First-principles data

Calculations on tetragonal dicopper sulfide with DFT-r2SCAN yield a volume of 14.6 Å³ per atom. When it is measured, the volume is 15.02 Å³/atom (diffraction).

Calculations on NdO9Ta3 [P21/m] with r²SCAN+rVV10 yield a volume of 11.9 Å³ per atom. When NdO9Ta3 (P21/m) is measured, the volume is 12.79 Å³/atom (diffraction).

Calculations on O4PbZn2 [Imma] with DFT-HSE06 yield a volume of 12.3 Å³ per atom.

Calculations on Co3Pd4 [C2/m] with DFT-PBEsol yield a volume of 13.0 Å³ per atom.

Calculations on Ge3SiO8 [P3221] with DFT-r2SCAN yield a volume of 13.3 Å³ per atom.

Calculations on DyP2Pt8 [C2/m] with DFT-r2SCAN yield a volume of 16.2 Å³ per atom.

With r²SCAN+rVV10, we obtain for Co3Sc2Ta [P-3m1] a volume of 14.9 Å³ per atom.

Calculations on BeCoHf [Pnma] with DFT-r2SCAN yield a volume of 13.0 Å³ per atom.

With DFT-PBEsol, we obtain for Ga4TbTi2 [I4/mmm] a volume of 17.2 Å³ per atom.

Calculations on HfSeTa [P4/nmm] with vdW-DF-cx yield a volume of 19.2 Å³ per atom.

With DFT-r2SCAN, we obtain for MnO4V [Cmcm] a volume of 11.6 Å³ per atom.

With r²SCAN+rVV10, we obtain for Ag2AsSe3 [Imm2] a volume of 25.2 Å³ per atom.

With r²SCAN+U, we obtain for LTO lanthanum copper oxide a volume of 13.7 Å³ per atom. In experiments on La2CuO4 (Cmce), the volume is 13.58 Å³/atom (diffraction).

With DFT-r2SCAN, we obtain for CuGaMnS3 [Cm] a volume of 19.5 Å³ per atom.

With r²SCAN+rVV10, we obtain for Ca2WO5 [P21/c] a volume of 12.7 Å³ per atom.

Calculations on Cd2S3Zn [Cmc21] with r²SCAN+rVV10 yield a volume of 23.0 Å³ per atom.

Calculations on Ag2MgSnTe4 [I-42m] with r²SCAN+rVV10 yield a volume of 33.1 Å³ per atom.

Calculations on CaCu2S2 [P-3m1] with DFT-r2SCAN yield a volume of 17.1 Å³ per atom.

Calculations on KCo2N2 [I4/mcm] with DFT (LDA) yield a volume of 15.8 Å³ per atom.

With DFT-r2SCAN, we obtain for SrMgGe [Pnma] a volume of 25.8 Å³ per atom.

Calculations on Al9Ni2Sr [P6/mmm] with DFT-r2SCAN yield a volume of 17.5 Å³ per atom.

With r²SCAN+rVV10, we obtain for HgIn4Te3 [P2/c] a volume of 29.4 Å³ per atom.

Calculations on Pd5Cd3 [I4/mmm] with r²SCAN+rVV10 yield a volume of 16.1 Å³ per atom.

With DFT-r2SCAN, we obtain for Ni2SbScSnZr [R3m] a volume of 18.9 Å³ per atom.